Simulation summary

| Formula | Symmetry | System | Theory | Remark | Result | measured |
|---|---|---|---|---|---|---|
| BaCuTeF | P4/nmm | - | DFT-PBEsol | - | V/N 22.0 Å³/atom | - |
| H$_2$Mg$_2$SiO$_5$ | Imm2 | ε$_{biax}$ = +2% in the (001) plane, all other strains zero | DFT-r2SCAN | doubtful | harmonic mean of the directional hole effective masses 6.291 m_e | - |
| Hf$_2$N$_2$S | P6$_3$/mmc | ε$_{biax}$ = -4.5% in the (0001) plane, all other strains zero | PET-OMat-S (machine-learned potential) | - | lowest optical-branch frequency at the BZ center (negative for an imaginary mode) 61.84 cm^-1 | - |
| BN | P-6m2 | +4.5% (0001) biaxial strain | r2SCAN+rVV10 | - | lowest optical-branch frequency at the BZ center (negative for an imaginary mode) 63.54 cm^-1 | - |
| ScGaO3 | R3c | on the lattice of InGaO3 | PET-OMAD-S (machine-learned potential) | - | lowest optical-branch frequency at the BZ center (negative for an imaginary mode) 144.4 cm^-1 | - |
| MgZnO$_2$ | P3m1 | - | revTPSS | - | calculated min. direct gap 1.727 eV | MgZnO2 (alloy, P63mc): band gap 4.5 eV (film) |
| InGa2AsSb2 | Cm | - | MACE-MPA-0+D3(BJ) (machine-learned potential) | - | formation energy -0.11 eV atom⁻¹ | - |
| Pb$_3$Hg$_2$Te$_5$ | C2/m | - | DFT-r2SCAN | - | calculated E$_g$ 0.00 eV | - |